Calculated properties

With r²SCAN, we obtain for a (100) slab of Zn3Au2Sc2 (film thickness ~9 Å, plane indexed on the ordered lattice) an electron work function of 3.75 eV. With r²SCAN, we obtain for Nb substituting for Ta (site 5 of 5) in Ta5WTiC7 (space group R3m) (20% Nb) a DOS within ~0.4 eV of EF of 0.323 states/eV per atom. Calculations on the (100) surface of Cr2Sr3O8 (space group #5) (4.3-Å-thick slab) with HSE06 yield an ionisation energy of 4.54 eV. Calculations on Sn2Ag5Pd (space group #156) with PBEsol yield a DOS within ~0.4 eV of EF of 0.338 states/eV per atom. With PBEsol, we obtain for the (010) surface of In2HgCu2S5 (space group #8) (5.9-Å-thick slab) (remark: doubtful: the gap is so narrow that the bands may be crossed or inverted) a calculated bandgap of 0.12 eV. With MACE-MPA-0 (machine-learned potential), we obtain for Nb3TiC3 (space group #160) (remark: doubtful: the cell is unstable against strain in DFT) a bulk elastic modulus of 204 GPa. With mBEEF, we obtain for Au replacing Cu (AuCu) in CuNi3CaB (space group #191) (1 out of 6) (remark: doubtful: it includes the strain energy of another functional's geometry) a ΔE_sub of -0.74 eV. With r²SCAN, we obtain for MoRbBr6 (space group #166) a maximum spin magnetic moment on a single atom of 0.952 μ_B. Calculations on AuRuTa (space group #107) with HSE06 yield a calculated Eg^dir of 0.806 eV. With optB88-vdW, we obtain for the (100) surface of TiCo5 (space group Cmmm) (3.5 Å film) (remark: doubtful) a DOS within ~0.2 eV of EF of 1.415 states/eV per atom, a spin polarization P close to the Fermi level of -61.92 % and a maximum spin magnetic moment on a single atom of 1.600 μ_B. Calculations on CaWO4 (space group I41/a) with r²SCAN yield a lattice constant a of 5.243 Å and a cell length c of 11.34 Å. When it is measured, a = 5.245, c = 11.381 Å (298 K, diffraction). With HSE06, we obtain for a neutral Br-on-Cl antisite in a sheet of ZrBrCl (36-atom cell) an electron affinity of 3.67 eV. Calculations on PdCo4Sc5 (space group #123) with PBEsol yield a wavenumber of the lowest-lying optical phonon at the Brillouin zone centre (negative if imaginary) of 57.75 cm-1. Calculations on a neutral As-site vacancy (VAs) in ZnTi6As2 (space group #157) (54-atom simulation cell) with PBEsol yield a DOS within ~0.4 eV of EF of 0.881 states/eV per atom. With MS-PBEl, we obtain for a neutral O-site vacancy (VO) in YLaO3 (space group #187) (30-atom simulation cell) (remark: doubtful: the moment doesn't fit the electron count, so bands are partly filled on this k-mesh) a net spin magnetisation per cell of 0.911 μ_B and a maximum spin magnetic moment on a single atom of 0.093 μ_B. Calculations on the (110) surface of Al2CuPt2Ti (space group #10) (3.8-Å-thick slab) with r²SCAN (remark: doubtful) yield a DOS within ~0.2 eV of EF of 0.691 states/eV per atom. Calculations on RbK5AsBi (space group P-6m2) with PBEsol yield a volume of 41.4 Å3/atom. Calculations on Ca4SbTe2Br (space group #66) with PBEsol yield a hole effective mass mh* harmonically averaged over directions of 0.279 m0 and a median photon energy of the optical transitions of 4.012 eV. Calculations on a neutral Nb-site vacancy (VNb) (site 2 of 6) in PtWNb14 (space group #65) (32-atom simulation cell) with r²SCAN yield an average nearest-neighbor outward relaxation at the defect site of -0.049 Å and a largest host-atom relaxation distance of 0.065 Å. With rigid-ion Morse (force field), we obtain for Ca5SrO6 (space group #12) (remark: without LO-TO splitting) a highest phonon wavenumber at q = 0 (without LO–TO splitting) of 545 cm-1. Calculations on neutral Sn on the Si site (SnSi) (site 2 of 9) in SnGe6Si9 (space group #6) (32-atom host supercell, chemical potentials taken from the elemental phases) with SOGGA (remark: doubtful: it includes the strain energy of another functional's geometry) yield an E_form of 0.38 eV. With LDA, we obtain for Ge3C5 (space group Cm) an E_form of 0.76 eV per atom. With PBEsol, we obtain for a neutral In-site vacancy (VIn) (site 5 of 5) in In12ScSr3 (space group #123) (32-atom host supercell, chemical potentials taken from the elemental phases) an E_form of 0.98 eV. With r²SCAN, we obtain for a neutral Te-site vacancy (VTe) in Y4N2STe2 (space group #12) (27-atom simulation cell) (remark: doubtful: the moment doesn't fit the electron count, so bands are partly filled on this k-mesh) a net spin magnetisation per cell of 0.667 μ_B and a maximum spin magnetic moment on a single atom of 0.032 μ_B. Calculations on the (010) surface of AuSrSbSe3 (space group #11) (8.0-Å-thick slab) with rMS-RPBEl yield an electron affinity of 3.78 eV. With AM05, we obtain for PtSi (space group #140) a DOS within ~0.2 eV of EF of 0.170 states/eV per atom. Calculations on Cu4CoSnSiS7 (space group P1) with r²SCAN+rVV10 (remark: not the ground state) yield a CBM effective mass of 1.66 m0. Calculations on the (010) surface of Ga2Ti2O7 (space group P21/c) (14.7 Å film) with HSE06 yield a calculated Eg^dir of 4.875 eV. Calculations on Pb replacing In (PbIn) in InLa4Te3 (space group #139) (1 out of 4) with PET-MAD-S 1.6 (machine-learned potential) yield a ΔE_sub of -0.92 eV. With PBEsol, we obtain for the (100) surface of MoNaKO2F4 (space group #129) (12.0-Å-thick slab) (remark: doubtful: the cells may differ in a second way, such as a distortion that only some of them made, so their differences needn't come from the stated change) a surface energy γ of 0.08 J m-2. Calculations on the (11-20) surface of CaPtGa (space group P-6m2) (10.7 Å film) with HISS yield a calculated bandgap of 0.00 eV. With PET-OMAD-S (machine-learned potential), we obtain for Sn2Rh2Sr (space group #139) a volume of 22.0 Å3/atom.